Simulation summary

r2SCAN+rVV10 predicts that SnSTe (C2/m, No. 12) has a volume of 28.8 Å³/atom. r2SCAN predicts that MgAgAs-type ScAuSn (external pressure of 4 GPa) has a volume of 21.8 Å³/atom. As measured, ScAuSn (F-43m) at ambient pressure has a volume of 22.04 Å³/atom (diffraction). optB88-vdW predicts that W₂IrCu (Cmmm, No. 65) has a volume of 14.6 Å³/atom. PBEsol predicts that Fe₂Zn₃ (P3̄m1, No. 164) has a volume of 13.9 Å³/atom. HSE06 predicts that BaAg₂Sn₂ (I4/mmm, No. 139) (-1.5% isotropic strain within the (100) plane) has a volume of 26.7 Å³/atom. Experiment gives unstrained BaAg2Sn2 (I4/mmm) a volume of 26.26 Å³/atom (diffraction). r2SCAN+D3(BJ) gives Sb₂S₂Se (R3̄m, No. 166) (external pressure of 3 GPa) a volume of 23.6 Å³/atom. SevenNet-l3i5 (machine-learned potential) predicts that Ba₂CdCaSe₄ (P2/m, No. 10) has a volume of 30.6 Å³/atom. HSE06 predicts that Sr3PbO4 (Pm-3m) has a volume of 17.2 Å³/atom. rVV10 gives WZrTe₄ (R3m, No. 160) a volume of 28.8 Å³/atom. rev-vdW-DF2 gives Li2PdSb (F-43m) a volume of 16.4 Å³/atom. r2SCAN predicts that BaTiAs₂S₈ (P3̄, No. 147) has a volume of 23.3 Å³/atom. OFR2 predicts that B2 burnt lime has a volume of 12.1 Å³/atom. In experiments on CaO (Fm-3m), the volume is 13.95 Å³/atom (298 K, diffraction). WC predicts that HfRhNiCu (Pmmm, No. 47) (+1.6% isotropic strain within the (001) plane) has a volume of 13.8 Å³/atom. PET-OMat-S (machine-learned potential) gives YAgSn₂S₄ (P2/m, No. 10) (+2% axial strain in the [001] direction) a volume of 23.5 Å³/atom. HSE06 gives TiNb5Sb2 (P-4m2) a volume of 18.0 Å³/atom. LDA predicts that ordered Mg₀.₂₅Cd₀.₂₅Hg₀.₅Se (I4̄2m, No. 121) has a volume of 27.4 Å³/atom. TM predicts that B1 indium mononitride (-0.5% axial strain in the [111] direction) has a volume of 12.6 Å³/atom. In experiments on unstrained InN (P63mc), the volume is 15.39 Å³/atom (diffraction). PET-MAD-S 1.6 (machine-learned potential) gives ordered Fe₃Al₀.₅Ga₀.₅Si₂ (I4/mmm, No. 139) a volume of 10.6 Å³/atom. HSE06 predicts that TaGe (P6̄m2, No. 187) has a volume of 16.7 Å³/atom. r2SCAN+D3(BJ) predicts that InAl₃P₃Bi (P3m1, No. 156) (external pressure of 4.5 GPa) has a volume of 22.7 Å³/atom. vdW-DF3-opt1 gives ordered Cs₁.₅Rb₀.₅CuAs (Pm, No. 6) a volume of 32.1 Å³/atom. PBEsol gives ordered SrMgSe₀.₅S₁.₅ (Pmm2, No. 25) a volume of 23.4 Å³/atom. r2SCAN+D3(BJ)-ATM gives InTiZnGa (Pmmm) a volume of 16.5 Å³/atom. r2SCAN+rVV10 predicts that HfNbMo₂N₄ (P3m1, No. 156) has a volume of 10.5 Å³/atom. BEEF-vdW predicts that scheelite lutetium orthoniobate (I4₁/a, No. 88) has a volume of 12.4 Å³/atom. r2SCAN+D3(BJ)-ATM gives Ba₂SrAu₃O₆ (C2/m, No. 12) a volume of 21.8 Å³/atom. PET-OMAD-S (machine-learned potential) gives antifluorite Mg2Sn (Fm-3m) a volume of 25.5 Å³/atom. In the lab, it shows a volume of 25.80 Å³/atom (diffraction). r2SCAN predicts that Hf₂CSn MAX phase (P6₃/mmc, No. 194) has a volume of 17.3 Å³/atom. PBEsol predicts that B4 magnesium selenide (+1% isotropic strain within the (0001) plane) has a volume of 26.4 Å³/atom. r2SCAN gives SnTaNbO₆ (Cm, No. 8) a volume of 14.9 Å³/atom. r2SCAN predicts that Sc4Pd3PtBi4 (P-43m) has a volume of 22.6 Å³/atom. r2SCAN+D3(BJ) predicts that ZnAsS₃ (C2/m, No. 12) (+0.5% isotropic strain within the (001) plane) has a volume of 20.8 Å³/atom.